At the r2SCAN level, Si substituting for N in SrCa2N2 [P-3m1] (1 in 12) shows a unit-cell edge length a of 4.019 Å, a length of lattice vector c of 6.975 Å, a doped-site bond distance d_avg, averaged over the 7 nearest neighbours of 3.028 Å and a change in cell volume per atom of 5.774 %. At the r2SCAN level, Ag substituting for Pt in SrCa3Pt [Pm-3m] (25% Ag) shows a unit-cell edge length a of 5.769 Å, a doped-site bond distance d_avg, averaged over the 6 nearest neighbours of 2.983 Å and a change in cell volume per atom of 2.929 %. At the r2SCAN level, Cr3Ir [Pm-3n] shows a unit-cell edge length a of 4.605 Å, a density of 11.84 g/cc, an average nearest-neighbor distance of 2.370 Å and an average distance from Ir to its 12 nearest neighbors of 2.574 Å. Experimentally, it has a = 4.685 Å (experimental value quoted from ICSD 102780). At the r2SCAN level, substitutional tungsten on the hafnium site (14-fold site) in Hf2NiCu3Al2 intermetallic [P3m1] (1 in 8) shows a unit-cell edge length a of 4.141 Å, a length of lattice vector c of 7.839 Å, a doped-site bond distance d_avg, averaged over the 14 nearest neighbours of 2.814 Å and a change in cell volume per atom of -1.404 %. According to r2SCAN, Cd substituting for Cu in La2AuCu2 [P4/mbm] (1 in 12) has a unit-cell edge length a of 7.564 Å, a length of lattice vector c of 4.051 Å, a mean shortest interatomic distance from the doping site of 2.671 Å and a change in cell volume per atom of 1.740 %. According to PBEsol, dimanganese nitride (Mn2N) [P-31m] has a unit-cell edge length a of 4.709 Å and a length of lattice vector c of 4.326 Å. At the r²SCAN+D3(BJ) level, Sb2Sc2Se3Te3 [Cm] shows a unit-cell edge length a of 7.006 Å, a b of 4.057 Å, a length of lattice vector c of 19.79 Å, a density of 5.669 g/cc, an average nearest-neighbor distance of 2.831 Å and an average distance from Sc to its 6 nearest neighbors of 2.795 Å. According to r2SCAN, substitutional silicon on the phosphorus site in Ga4PAs3 [P-4m2] (1 in 4) has a unit-cell edge length a of 3.965 Å, a length of lattice vector c of 11.30 Å, a doped-site bond distance d_avg, averaged over the 4 nearest neighbours of 2.390 Å and a change in cell volume per atom of 0.515 %.